* PbMgSe2 in R-3m: DFT (PBEsol) theoretical smallest direct gap 0.819 eV
* perovskite caesium calcium fluoride, at a pressure of 4 GPa: DFT (LDA) theoretical smallest direct gap 7.610 eV
* hexagonal diamond elemental silicon in P63/mmc, under biaxial strain of +1.5% in the (10-10) plane: GW (G₀W₀@PBE) theoretical smallest direct gap 1.579 eV; vs experiment: unstrained Si (phase not stated): smallest direct gap = 3.4 eV (4.2 K, at the Γ point)
* HfNiGe in F-43m: GW (G₀W₀@PBE) theoretical smallest direct gap 2.032 eV
* 2H-stannic sulfide, under biaxial strain of -2% in the (0001) plane: HSEsol theoretical smallest direct gap 2.675 eV; vs experiment: unstrained SnS2 (CdI2 type, P-3m1): smallest direct gap = 2.88 eV (single crystal, forbidden direct transitions, optical absorption)
* 2H-SiC in P63mc, +1% biaxial strain in the (10-10) plane, other dimensions held: GFN1-xTB (tight binding) theoretical smallest direct gap 4.145 eV; vs experiment: unstrained SiC (3C, F-43m): smallest direct gap = 6.0 eV (298 K)
* rock salt NaCl: PW91 theoretical smallest direct gap 5.087 eV; vs experiment: band gap = 8.44 eV (rock salt (B1))
* KSe3Br in R3m: DFT (r2SCAN) theoretical smallest direct gap 1.362 eV
* GeSiC2 in R3m, under biaxial strain of -2.4% in the (11-20) plane: AM05 (remark: doubtful: the gap is so narrow that the bands may be crossed or inverted) theoretical smallest direct gap 1.849 eV
* KYS2 in R-3m, at a pressure of 2 GPa: DFT (r2SCAN) theoretical smallest direct gap 3.387 eV
* NaCl-type strontium monotelluride: PBE0@PBE theoretical smallest direct gap 3.931 eV; vs experiment: smallest direct gap = 3.6 eV (optical spectroscopy)
* Al4Sb3As in R3m: PBE0 theoretical smallest direct gap 1.752 eV